Computed values

Crystal	Space group	Case	Functional	Remark	Calculated band gap [eV]	experimental value
double perovskite La2FeCoO6	R-3	-0.75% uniaxial strain along [0001]	B3PW91	-	3.04	-
MgAu2F12	P-4m2	-	HSE06@PBE	-	3.58	-
β-tellurium trioxide	-	-2.4% uniaxial strain along [0001], other dimensions held	TPSSh	-	2.77	unstrained TeO3 (VF3-type rhombohedral (phase I, beta-TeO3), R-3c): band gap = 3.25 eV (powder)
AgZrNO	P4/mmm	at 10 GPa	DFT-HSE06	-	0.00	-
ZnInAsSe	R3m	+3% biaxial strain in the (0001) plane	DFT-HSE06	-	0.98	-
In2Bi3Sb	P-6m2	-4.5% uniaxial strain along [0001]	SCAN	-	0.00	-
Ca4Bi2O	I4/mmm	-	DFT-HSE06	-	1.48	-
VMoCu14	Imm2	on the lattice of VMoNi14	DFT-PBEsol	-	0.00	-
PdSBr	C2/m	-	CAM-B3LYP	-	4.64	-
Lu2Br5	P2_1/m	-	rVV10	-	0.00	-
Sc2Nb2Fe2SiGe3	Cm	-0.75% biaxial strain in the (100) plane	DFT-PBEsol	-	0.00	-
C7H5BrO2	P21	-	DD-r2SCANH	-	4.25	-
C26H12Br4GaS14	P21/m	-0.8% biaxial strain in the (001) plane	r2SCAN+D3(BJ)	-	0.00	-
Pb2ZnSnTe4	P4/mmm	-	DFT-HSE06	-	0.00	-
Ti3MoRh2	P-3m1	-	DFT-r2SCAN	-	0.00	-
C20H10N2	P-1	-	HSE06+D3(BJ)	-	1.54	-
Sc2H2FBr3	P3m1	+6.75% shear strain between [11-20] and [0001]	BEEF-vdW	-	2.92	-
pentacene	P-1	at 1 GPa	HSE06+D3	-	1.11	C22H14 (P-1) at ambient pressure: optical gap = 1.78 eV (10 K, reflectance and transmission)
Ag5Cu3	I4mm	-	SCAN+rVV10	-	0.00	-
MgCd3S3Se	Pmm2	-	DFT-HSE06	-	1.01	-
In5Al3P4Sb4	R3m	+0.8% biaxial strain in the (0001) plane	HSEsol	-	0.23	-
PtCoCu6	P4/mmm	+2.4% biaxial strain in the (001) plane	DFT-PBEsol	-	0.00	-
InSnS	R-3m	-	rev-vdW-DF2	-	0.00	-
InGa3P2Sb2	Cmm2	Cmm2 order	SCAN0	-	1.29	-
Cd3Be2Se4Te	R3m	+3% uniaxial strain along [0001], other dimensions held	DFT-HSE06	-	0.67	-
C15 ZrCr2	Fd-3m	-1.5% biaxial strain in the (111) plane	DFT-r2SCAN	-	0.00	-
Ti4NbCo5	P4/mmm	-0.8% biaxial strain in the (100) plane	DFT-PBEsol	-	0.00	-
C20H24N4O10	P-1	-	rVV10	doubtful: the cell isn't fully relaxed	1.57	-
H2CdF4	C2/m	-	DSH	-	10.31	-
ErZrCo2	Fm-3m	+3% biaxial strain in the (110) plane, other dimensions held	HISS	-	0.00	-
Ba2Ag4InSi3	P-4m2	-	DFT-HSE06	-	0.00	-
Ti5Te4	I4/m	at 1.5 GPa	r2SCAN+rVV10	-	0.00	-